First-principles data

| crystal | space group | case | method | result | measured |
|---|---|---|---|---|---|
| monoclinic Sr2Bi2O2Se3 | C2/m | ε_biax = +1.5% in the (001) plane | HSE06 hybrid DFT | average volume per atom 25.3 A^3/atom | unstrained Sr2Bi2O2Se3 (P21/c): volume = 24.33 Å³/atom (295 K, diffraction) |
| rhombohedral NpIr2 | R-3m | - | DFT-LDA | magnetization M 0.00 μ_B/atom | - |